First-principles data

formula & space group & system & measured & theory & remark & result \\
\hline
BaMgF4 & Cmc21 & - & refractive index 1.473 (at 530 nm, greatest principal value) & DFT-PBE & of the electrons alone, at long wavelengths & refractive index 1.51; birefringence 0.0339 \\
NaBH4 & P42/nmc & - & a = 4.332 Å (low-temperature tetragonal, below 190 K, X-ray diffraction) & BLYP & - & lattice constant a 4.436 Å; lattice constant c 5.937 Å \\
BaHgS2 & Pmc21 & - & - & r2SCAN+rVV10 & - & cohesive energy 3.68 eV per atom \\
siderite (FeCO3) & R-3c & - & bulk modulus 123.7 GPa (siderite, adiabatic) & revPBE+D3, under hydrostatic pressure & D3 may have made this false & bulk modulus 109 GPa \\
La$_4$FeSb$_2$S$_{10}$ & Pbcm, No. 57 & - & volume 22.43 Å³/atom (293 K, diffraction) & DFT-PBEsol & - & volume 21.4 Å³ per atom \\
K$_2$EuGeSe$_5$ & P2$_1$/c, No. 14 & - & - & HSE06+D3 & - & net magnetic moment 0.78 μB per atom \\
Ba$_3$P$_3$O$_{10}$Cl & Pca2$_1$, No. 29 & r2SCAN-optimized structure & - & TASK & - & theoretical band gap 8.16 eV \\
Ba$_3$MgTa$_2$O$_9$ (barium magnesium tantalum oxide) & P-3m1, No. 164 & - & static permittivity 25 (complex perovskite, ceramic, microwave frequency) & r2SCAN+D4 & - & static dielectric constant 27.3 \\
TaCl$_3$ (tantalum(III) chloride) & C2/m, No. 12 & - & TaCl3 (Fd-3m): volume 41.17 Å³/atom (diffraction) & PET-MAD (a learned potential that was trained on r2SCAN), at its own relaxed structure and not DFT's & - & volume 24.0 Å³ per atom \\
half-Heusler lithium zinc nitride & - & - & formation enthalpy -137 kJ/mol (powder, high-temperature oxide melt drop solution calorimetry) & BLYP & - & formation energy -0.30 eV per atom \\
diamond-cubic germanium & - & - & zone-centre LO phonon 9.12 THz (diamond) & rev-vdW-DF2 & the same as without the splitting, since it has no polar mode & highest phonon at Γ with LO-TO splitting 277 cm⁻¹ \\
monoclinic boron trisulfide & P2$_1$/c, No. 14 & - & - & LAK & - & lattice constant a 4.115 Å; lattice constant b 10.799 Å; lattice constant c 18.862 Å; cell angle β 96.96 degrees \\
orthorhombic bismuth orthotantalate & - & - & - & DFT-r2SCAN & - & electronic permittivity 5.33 \\
monoclinic copper monoxide & C2/c, No. 15 & - & - & r2SCANh & it relaxed far from the starting structure; in its own antiferromagnetic order & net magnetic moment 0.00 μB per atom \\
Cs$_2$ZnGe$_3$Se$_8$ & P2$_1$2$_1$2$_1$, No. 19 & at the r2SCAN+rVV10 geometry & band gap 2.31 eV (orthorhombic) & G0W0@HSE06 & - & theoretical band gap 3.06 eV \\
RbPSe6 & Pca21 & - & a = 11.776, b = 6.858, c = 11.46 Å (293 K, diffraction, on the paper's own axes) & revPBE & it relaxed far from the starting structure & lattice constant a 12.907 Å; lattice constant b 8.635 Å; lattice constant c 12.809 Å \\
α-diantimony tritelluride & - & - & highest zone-centre phonon 165 cm⁻¹ (rhombohedral, Raman spectroscopy) & rVV10 & without LO-TO splitting & highest zone-center phonon frequency 156 cm⁻¹ \\
Li$_2$PbGeS$_4$ & I-42m, No. 121 & r2SCAN-optimized structure & - & PBE0 & - & theoretical least direct gap 3.74 eV \\
alpha-tristrontium phosphate & R-3m, No. 166 & - & - & HSE06+D3 & - & elastic constant C33 217 GPa; elastic constant C44 50.9 GPa; elastic constant C66 50.2 GPa \\
In2BP3O12 & P63/m & - & a = 8.17, c = 7.737 Å (293 K, diffraction) & AM05 & - & lattice constant a 8.274 Å; lattice constant c 7.835 Å \\
LiEuPSe$_4$ & Ama2, No. 40 & - & - & HSEsol & - & spin moment of Eu 6.91 μB \\
cubic perovskite barium zirconium oxide & - & r2SCAN-optimized structure & band gap 5.33 eV (cubic perovskite) & evGW0 & - & theoretical band gap 5.40 eV \\
Li$_2$Pt$_3$B & P4$_3$32, No. 212 & - & a = 6.755 Å (filled β-Mn type) & DFT-r2SCAN & - & lattice constant a 6.788 Å \\
cubic trivanadium silicide & - & - & Young's modulus 213 GPa (ultrasonic), Poisson's ratio 0.298, C11 233.6 GPa (A15, single crystal, 77 K), C12 151 GPa (single crystal, 77 K, ultrasonic) & BEEF-vdW & - & isotropic shear modulus 54.5 GPa; isotropic Young's modulus 150 GPa; isotropic Poisson's ratio 0.374; elastic constant C11 250 GPa; elastic constant C12 172 GPa; elastic constant C13 172 GPa \\
K$_3$GdF$_6$ & P2$_1$/c, No. 14 & - & - & vdW-DF-cx & - & spin moment of Gd 6.78 μB \\
cubic aluminium arsenide & - & - & static permittivity 10.1 (zincblende, 300 K) & PBE0 & - & static dielectric constant 10.0 \\
LiN$_3$ (lithium azide) & C2/m, No. 12 & - & a = 5.627, b = 3.319, c = 4.979 Å (on the paper's own axes) & optB88-vdW & - & lattice constant a 5.542 Å; lattice constant b 3.286 Å; lattice constant c 4.878 Å; cell angle β 105.08 degrees \\
hafnium tin carbide MAX phase & - & r2SCAN-optimized structure & bulk modulus 169 GPa (211 MAX phase, hexagonal, powder, 300 K, high-pressure energy-dispersive XRD in DAC) & RPA & - & bulk modulus 153 GPa \\
face-centered cubic strontium & - & - & bulk modulus 11.6 GPa (300 K) & optB88-vdW & - & bulk modulus 13 GPa \\
wittichenite (BiCu$_3$S$_3$) & - & - & - & DFT (LDA) & it relaxed far from the starting structure; the highest polar mode's & TO phonon at Γ 368 cm⁻¹ \\
roquesite (copper indium disulfide) & - & - & formation enthalpy -221.7 kJ/mol & RPBE & - & formation energy -0.45 eV per atom \\
ZnWO$_4$ (zinc tungsten oxide) & P2/c, No. 13 & - & volume 11.07 Å³/atom (293 K, diffraction) & PBE+U & - & volume 11.4 Å³ per atom \\